Q: What does MACE-MPA-0 (machine-learned potential) give for Fe5Co4Pd (P4/mmm) (remark: without LO-TO splitting)?
A: The highest phonon wavenumber at q = 0 (without LO–TO splitting) is 256 cm^-1.

Q: What does PBEsol give for CePd2Si2 (No. 139)?
A: The D_calc is 7.968 g/cm³, the average nearest-neighbor distance ⟨dNN⟩ is 2.546 Å, the unit-cell parameter a is 4.131 Å, the lattice parameter c is 9.994 Å and the average distance from the Ce site to its 16 nearest neighbors is 3.194 Å.
Measurements on CePd2Si2 (I4/mmm) find a = 4.221, c = 9.896 Å (4.2 K, neutron powder diffraction).

Task: estimate the MACE-MPA-0 (machine-learned potential) result for K3TaNb2O9 (No. 99).
Answer: ΔEf -2.67 eV/atom

Q: What does PBEsol give for TaW2N3 (No. 187) (uniaxial [0001] strain of +1%)?
A: The mean density of states in a window of roughly ±0.4 eV centred on EF is 0.386 states/eV per atom, the E(ε) − E(0) is 2.081 meV atom⁻¹ and the σ (uniaxial, tension positive) is 6.565 GPa.

Q: What does LDA give for HfTe2 (No. 164) ((0001) biaxial strain, ε = +1.2%)?
A: The mean density of states in a window of roughly ±0.2 eV centred on EF is 0.291 states/eV per atom and the average band velocity magnitude at EF is 4.821 10⁵ m/s.

Q: What does PBEsol give for TiAgGa2 (No. 123)?
A: The D_calc is 7.874 g/cm³, the average nearest-neighbor distance ⟨dNN⟩ is 2.773 Å, the unit-cell parameter a is 4.057 Å, the lattice parameter c is 3.782 Å and the average distance from the Ga site to its 12 nearest neighbors is 2.805 Å.

Q: What does PET-OMat-S (machine-learned potential) give for Hf7CN6 (No. 166) ((0001) biaxial strain, ε = +2%)?
A: The E(ε) − E(0) is 12.49 meV atom⁻¹ and the half-trace of the in-plane stress tensor (compression negative) is 8.393 GPa.

Task: estimate the PBEsol result for a sheet of BN (+1.5% biaxial strain in its plane).
Answer: VBM depth below vacuum 5.95 eV

Task: estimate the PBE result for In2Ga4As5Sb (No. 156).
Answer: volume 27.3 Å³ per atom

Task: estimate the PBE result for LiNbO3-type MgSiO3 ((0001) biaxial strain, ε = -2.4%).
Answer: directionally averaged hole effective mass (harmonic mean) 1.696 m0, E(ε) − E(0) 18.12 meV atom⁻¹ and half-trace of the in-plane stress tensor (compression negative) -14.11 GPa

Task: estimate the PET-MAD-S 1.6 (machine-learned potential) result for ReMoWSe9 (P3m1).
Answer: lowest zone-centre optic mode frequency (negative when imaginary) -53.01 cm^-1

Task: estimate the PBEsol result for Mg3As2 (No. 224) ((001) biaxial strain, ε = +1.6%) (remark: without LO-TO splitting).
Answer: highest phonon wavenumber at q = 0 (without LO–TO splitting) 356 cm^-1